Formula; Symmetry; Case; Functional; Result; lab value
strontium zirconate; P4mm; -; DFT (PBE); mean atomic volume 14.5 Å3/atom; SrZrO3 (Pnma): volume = 13.79 Å³/atom (diffraction)
ScBN2; P3m1; -; LAK; mean atomic volume 10.6 Å3/atom; -
PdPt3GeSi3; Pm; -; MACE-MPA-0 (machine-learned potential); bulk modulus K 169 GPa; -
H2CdGeO4; Pm; +1% biaxial strain in the (001) plane; MACE-MPA-0 (machine-learned potential); "E_strained − E_unstrained 1.193 meV/atom; mean in-plane normal stress in the tension-positive convention 1.987 GPa"; -
ilmenite (FeTiO3); -; -; optB88-vdW; "electronic density of states near the Fermi level (within about 0.2 eV) 0.462 states/eV per atom; spin polarisation in the vicinity of the Fermi level -100 %; largest local spin magnetic moment μ_spin 3.551 Bohr magnetons"; ordered moment = 4 μB (for Fe, approximate, neutron diffraction)
2H-copper gallium oxide; P6_3/mmc; -; MACE-MPA-0 (machine-learned potential); bulk modulus K 131 GPa; CuGaO2 (delafossite, R-3m): bulk modulus = 202 GPa (powder)
In3GaSe2S2; P3m1; -1.5% biaxial strain in the (0001) plane; PBE+D3(BJ); "E_strained − E_unstrained 3.622 meV/atom; mean in-plane normal stress in the tension-positive convention -1.437 GPa"; -
Mo6WNb; Pmmm; +1.2% uniaxial strain along [100]; DFT (PBE); "first-shell W bond distance (max.) 2.762 Å; ⟨ε_⊥⟩ -0.294 %"; -